First-principles data

Compound & Space group & Case & Functional & Remark & Result & measured \\
\hline
Ti5VFe4(111) surface & No. 123 & - & DFT-r2SCAN & - & surface energy 2.48 J/m2 & - \\
Th2Se3 & No. 62 & - & r2SCAN+rVV10 & the magnetic order is undecided & maximum on-site magnetic moment 0.05 μB; saturation magnetisation μ_0M_s 0.02 T; magnitude of the spin polarization at the Fermi level 28 % & - \\
Ge2Te3 & P-31m & - & r2SCAN+rVV10 & - & cutoff MFP giving half of the total lattice thermal conductivity at 300 K by the BTE with the r2SCAN meta-GGA 30.1 nm; four-phonon contribution to the total scattering rate of heat-carrying phonons at 300 K (BTE, r2SCAN) 6.0 % & - \\
YAlC(011) surface & No. 63 & - & r2SCAN+rVV10 & - & surface energy 1.56 J/m2 & - \\
double perovskite Ba2ScNbO6 & - & - & DFT-r2SCAN & - & incompressibility 160 GPa & - \\
Sc2TeS2 & No. 71 & - & DFT-HSE06 & - & net spin moment 0.00 μB per atom & - \\
SrSn3 & No. 166 & - & the bands' velocities (r2SCAN, with PBEsol's spin-orbit correction) & - & unscreened free-carrier plasma energy (r2SCAN meta-GGA, any SOC correction included) 3.15 eV & - \\
Ta2Os5SiB2 & No. 127 & - & DFT-r2SCAN & - & incompressibility 345 GPa & - \\
Fe3Al2Si4(011) surface & No. 63 & spin polarization neglected & DFT-r2SCAN & - & E_vac − E_F 4.46 eV & - \\
Zn2SeS & No. 115 & - & DFT-HSE06 & - & calculated direct band gap 2.68 eV; calculated band-gap energy (incl. SOC) 2.58 eV; crystallographic density D_x 4.67 g/cm3; E_compound − E_competing phases 11 meV/atom & - \\
KLaO2 & No. 166 & - & DFT-HSE06 & - & calculated band gap 5.22 eV & - \\
ilmenite CdTiO3 & - & - & DFT-HSE06 & - & static k value 21.2 & static permittivity 20 (powder, along c, infrared reflectance) \\